Within DFT (PBEsol), silver selenide (Cmcm, no. 63) (remark: without LO-TO splitting) is found to have a highest zone-center phonon frequency of 228 cm⁻¹.
Within N12, AlK2H5 (P4/mmm, no. 123) (remark: without LO-TO splitting) is found to have a highest zone-center phonon frequency of 1506 cm⁻¹.
HfVF6 (Fm-3m) was studied in MACE-MPA-0 (machine-learned potential) (remark: without LO-TO splitting), where its highest zone-center phonon frequency equals 649 cm⁻¹.
SnSi5C6 (P3m1, no. 156) was studied in GFN1-xTB (tight binding) (remark: without LO-TO splitting), where its highest zone-center phonon frequency equals 866 cm⁻¹.
PtSn3S6Se2 (P3m1, no. 156) (uniaxially strained by +1.2% along [11-20]) was studied in rVV10 (remark: without LO-TO splitting), where its highest zone-center phonon frequency equals 323 cm⁻¹.
Within r2SCAN+D3(BJ), TiGe2O6 (P-31m, no. 162) (remark: without LO-TO splitting) is found to have a highest zone-center phonon frequency of 777 cm⁻¹.
Ga2In3P2As3 (C2, no. 5) was studied in r2SCAN meta-GGA (remark: without LO-TO splitting), where its highest zone-center phonon frequency equals 344 cm⁻¹.
Within PET-MAD-S 1.6 (machine-learned potential), Pb4SeTe3 (Cmmm) (remark: without LO-TO splitting) is found to have a highest zone-center phonon frequency of 111 cm⁻¹.
Within DFT (PBEsol), Ag2ScY (Fm-3m, no. 225) (remark: without LO-TO splitting) is found to have a highest zone-center phonon frequency of 180 cm⁻¹.
Bi2AgLa (P4/nmm, no. 129) was studied in PET-OMat-S (machine-learned potential) (remark: without LO-TO splitting), where its highest zone-center phonon frequency equals 117 cm⁻¹.
Within HSE06+D3(BJ), gold difluoride (Cmce, no. 64) (+2% axial strain along [001] at fixed cross-section) (remark: without LO-TO splitting) is found to have a highest zone-center phonon frequency of 510 cm⁻¹.
Within DFT (PBEsol), AlGa3Sb3N (Pmm2, no. 25) (remark: without LO-TO splitting) is found to have a highest zone-center phonon frequency of 486 cm⁻¹.
Within DFT (PBEsol), Cd5MgSe4Te2 (P31m, no. 157) (remark: without LO-TO splitting) is found to have a highest zone-center phonon frequency of 258 cm⁻¹.
Within r2SCAN meta-GGA, HfZrGe2O8 (I-4m2) (+1.6% biaxial strain in the (100) plane) (remark: without LO-TO splitting) is found to have a highest zone-center phonon frequency of 891 cm⁻¹.
Within DFT-LDA, sulfur dioxide (P212121, no. 19) (remark: without LO-TO splitting) is found to have a highest zone-center phonon frequency of 1232 cm⁻¹. Experimentally, SO2 (Aea2) has a highest zone-centre phonon of 1322 cm⁻¹ (infrared absorption).
IrMo2Si3 (P4/mmm, no. 123) ((110) plane strained biaxially by +1%) was studied in HSE06 hybrid DFT (remark: without LO-TO splitting), where its highest zone-center phonon frequency equals 375 cm⁻¹.